When a 2D form of Ge3H (outermost H replaced by F) is calculated with GGA-PBEsol, the ⟨d_NN⟩ is 2.097 Å, the thickness excluding van der Waals radii is 10.71 Å and the first-neighbor distance from a substitutional site to the film's host atoms is 1.749 Å.
Experiment gives AlYSi (Cmcm) a = 3.995, b = 10.298, c = 5.708 Å (diffraction, on the paper's own axes). When AlYSi [#63] is calculated with r²SCAN, the a-axis lattice constant is 3.983 Å, the unit cell dimension b is 10.34 Å and the c is 5.706 Å.
We ran GGA-PBE on Sb replacing Ca in MnCaLi3N3 [#148] (1 out of 4) and found that its substitution energy is 3.95 eV.
When a (11-20)-oriented surface of SnSi5 [#156] (6.0 Å thick hydrogen-passivated film) is calculated with HSE06, the theoretical band-gap energy is 2.14 eV.
We ran r²SCAN on Zn4CdS5 [#160] and found that its orientationally averaged effective hole mass (harmonic average) is 0.556 mₑ.
When P substituting for S in CsCrS2 [R-3m] (1 in 14) is calculated with r²SCAN, the total spin magnetic moment of the cell is 20 μ_B and the maximum local spin moment is 2.882 μ_B.
When Nb substituting for Ta in Ta2O2F3 [C2/c] (1 in 8) is calculated with PET-OMAD-S (machine-learned potential), the substitution energy is -0.25 eV.
Measurements on Ta2O5 (phase not stated) find an electron affinity of 3.3 eV. When the (100) surface of Ta2O5 [Cmmm] (7.7 Å film) is calculated with HSE06@PBE, the CBM depth below vacuum is 3.29 eV.
We ran revPBE on LiNaS2 [#156] and found that its E_form is -0.88 eV atom⁻¹.
When a sheet of GaTe is calculated with r²SCAN+D3(BJ), the CBM depth below vacuum is 3.40 eV.
We ran PBE0@PBE on the (010) surface of Pb2SnS2Se [Cm] (6.4 Å film) and found that its ionisation energy is 5.11 eV.
When a 2D form of CdP2SnS6 [#148] (2-layer slab) is calculated with PBE+D2, the CBM depth below vacuum is 4.02 eV.